Simulation summary

YNbP₂ (R3̄m, no. 166) by r²SCAN+SOC => volume 19.0 Å³ per atom
NiAs-type IrSn by HISS => volume 19.0 Å³ per atom [measured: volume = 19.05 Å³/atom (diffraction)]
BaCu₂GeS₄ (P3₁21, no. 152) by GGA-PBEsol => volume 21.0 Å³ per atom [measured: BaCu2GeS4 (P31): volume = 21.65 Å³/atom (diffraction)]
In₅AlP₄Sb₂ (P3m1, no. 156) by SevenNet-l3i5 (machine-learned potential) => volume 28.5 Å³ per atom
Hf₂MoAg (Fm3̄m, no. 225) by r2SCAN meta-GGA => volume 18.5 Å³ per atom
TaW₃ (Immm, no. 71), biaxially strained by -1% in the (001) plane by EAM (force field) => volume 16.1 Å³ per atom
MgMnC₂O₆ (R3̄, no. 148), biaxially strained by -1.5% in the (101̄0) plane by r2SCAN meta-GGA => volume 9.6 Å³ per atom
MgZn₃S₄ (P4̄3m, no. 215), biaxially strained by -1.5% in the (001) plane by SCAN => volume 19.9 Å³ per atom
RuRhGaGe (F4̄3m, no. 216) by MACE-MPA-0 (machine-learned potential) => volume 13.9 Å³ per atom
Al₂AsSb (P4̄m2, no. 115) by GGA-PBEsol => volume 25.9 Å³ per atom
AuPdSb (P2₁3, no. 198) by PET-OMat-S (machine-learned potential) => volume 21.4 Å³ per atom
In₂Al₂Sb₃As (P4̄m2, no. 115) by GGA-PBEsol => volume 30.1 Å³ per atom
Ni4AuCuSn2 (Amm2) by r2SCAN meta-GGA => volume 13.8 Å³ per atom
HfZr₃Nb₂N₆ (P6̄m2, no. 187) by HSE06 hybrid DFT => volume 11.3 Å³ per atom
AgAlTe₂ (P3m1, no. 156) by HSE06 hybrid DFT => volume 26.9 Å³ per atom [measured: AgAlTe2 (I-42d): volume = 29.31 Å³/atom (diffraction)]
SrCuGa2Sn (Imm2) by BLYP => volume 24.2 Å³ per atom
ZnTe (R3m) by GGA-PBEsol => volume 27.9 Å³ per atom [measured: ZnTe (F-43m): volume = 28.08 Å³/atom (diffraction)]
BeZn3S3Te (P3m1) by r2SCAN meta-GGA => volume 20.4 Å³ per atom
In₂Ga₂S₃Se (P3m1, no. 156), 3 GPa by optB88-vdW => volume 23.9 Å³ per atom
InBr₃ (C2/m, no. 12) by r²SCAN+D3(BJ) => volume 31.3 Å³ per atom [measured: volume = 30.33 Å³/atom (diffraction)]
MgMo₂Se₄ (Fd3̄m, no. 227) by HISS (remark: not the ground state) => volume 23.7 Å³ per atom
SrNi₂Si (Pmmn, no. 59) by PET-OMat-S (machine-learned potential) => volume 18.6 Å³ per atom
Zn₂Hg₂SeTe₃ (P3m1, no. 156), biaxially strained by -1.6% in the (101̄0) plane by GGA-PBEsol => volume 29.3 Å³ per atom
SrCa₂LaNi (P4/mmm, no. 123) by r2SCAN meta-GGA => volume 36.5 Å³ per atom